DFT results

[DFT-r2SCAN] Ni2In-type MnFeGe [P63/mmc], +2% uniaxial strain along [1-100]: computed band gap = 0.00 eV
[vdW-DF-cx] La₂Te₂S [No. 166], -3% biaxial strain in the (0001) plane: computed band gap = 0.80 eV
[GW (G0W0@r2SCAN)] PbZnSe₂ [No. 122]: computed band gap = 1.57 eV
[r2SCAN+D3(BJ)] ordered Sn₀.₈Ge₀.₂S₀.₂Se₁.₈ [No. 8]: computed band gap = 0.63 eV
[DFT-HSE06] KIF [No. 139]: computed band gap = 2.22 eV
[PBEsol+U] Zn₂TiO₄ [No. 139]: computed band gap = 0.50 eV; vs observed: Zn2TiO4 (cubic inverse spinel, Fd-3m): optical gap 3.56 eV (direct Tauc plot, phase assigned within multiphase powder, diffuse reflectance Tauc plot)
[DFT-HSE06] SrSiO3 [Pm-3m]: computed band gap = 4.76 eV
[GW (G0W0@PBEsol)] tetragonal GeS2 [I-42d]: computed band gap = 3.76 eV; vs observed: GeS2 (phase not stated): band gap 3.4 eV
[WC] PbCd₃SeTe₃ [No. 25], +1% biaxial strain in the (001) plane: computed band gap = 0.96 eV
[DFT-HSE06] MgSi2 [P42/mnm]: computed band gap = 0.00 eV
[BLYP] La₂PdCdSb₂O₂ [No. 115], on the lattice of La2PdZnSb2O2: computed band gap = 0.00 eV
[DFT-HSE06] CaRuN3 [Cmcm], on the lattice of CaFeN3: computed band gap = 0.00 eV
[DFT-HSE06] NbAs [No. 109], +0.75% shear strain between [100] and [001]: computed band gap = 0.00 eV; vs observed: unstrained NbAs (I41md): band gap 0 eV (metallic, no gap)
[DFT-HSE06] TiSnS4 [P2/m] (remark: doubtful): computed band gap = 0.42 eV
[rev-vdW-DF2] TlGaSTe [No. 156], +1% biaxial strain in the (0001) plane: computed band gap = 0.00 eV
[DFT-PBEsol] CsYHgSe₃ [No. 63], +1.5% uniaxial strain along [010], other dimensions held: computed band gap = 1.34 eV; vs observed: unstrained CsYHgSe3 (orthorhombic, Cmcm): band gap 2.54 eV (single crystal, (001) face, measured on (001) crystal face)
[DFT-HSE06] HfWO₅ [No. 6]: computed band gap = 1.62 eV
[DFT-r2SCAN] FeCo₂B [No. 62], +2.4% biaxial strain in the (010) plane, other dimensions held: computed band gap = 0.00 eV
[vdW-DF-cx] Fe5Sn2Si [Cmmm] (remark: not the ground state): computed band gap = 0.00 eV
[DFT-r2SCAN] Ti₂Si₅C₇ [No. 160], -2.25% biaxial strain in the (0001) plane, other dimensions held: computed band gap = 1.13 eV
[r2SCAN+D3(BJ)] CSe₂ [No. 136], at 4 GPa: computed band gap = 1.42 eV
[HSE12s] Ni₃Ag₂Cu₂ [No. 12] (remark: doubtful: the cell isn't fully relaxed): computed band gap = 0.00 eV
[GW (G0W0@HSE06)] NaCaLaBr6 [P3], on the lattice of NaSrLaBr6: computed band gap = 6.57 eV
[r2SCAN0] BaSb₂O₆ [No. 15]: computed band gap = 5.23 eV